Computed values

Compound & Space group & Case & Functional & Calculated E$_{gap}$ [eV] & expt. \\
\hline
double perovskite Cs$_{2}$AgInF$_{6}$ & Fm$\bar{3}$m, No. 225 & - & HSE06 & 3.95 & - \\
rhombohedral GaBO$_{3}$ (gallium borate) & R$\bar{3}$c, No. 167 & fixed AlBO$_{3}$ cell & PBEsol & 5.11 & - \\
orthorhombic W$_{3}$MoS$_{8}$ & Pmm2, No. 25 & -1.5% biaxial strain parallel to (010) & GFN1-xTB (tight binding) & 1.58 & Mo0.25W0.75S2 (alloy, P63/mmc): band gap 2.27 eV (1 layer, 300 K, scanning tunnelling spectroscopy) \\
tetragonal Sr$_{2}$HfSnO$_{6}$ & I4/m, No. 87 & +1.5% biaxial strain parallel to (001) & HSE06@PBE & 5.74 & - \\
InBNSb & P3m1 & +1.2% biaxial strain in the (0001) plane & LDA & 0.00 & - \\
BaSb$_{2}$Te$_{4}$ & - & 2D slab & GLLB-SC & 1.49 & - \\
ScAl3O6 & R3 & - & PBEsol & 4.67 & - \\
wurtzite beryllium oxide & P6$_{3}$mc, No. 186 & - & GW (G0W0 from PBE) & 10.32 & band gap 10.4 eV \\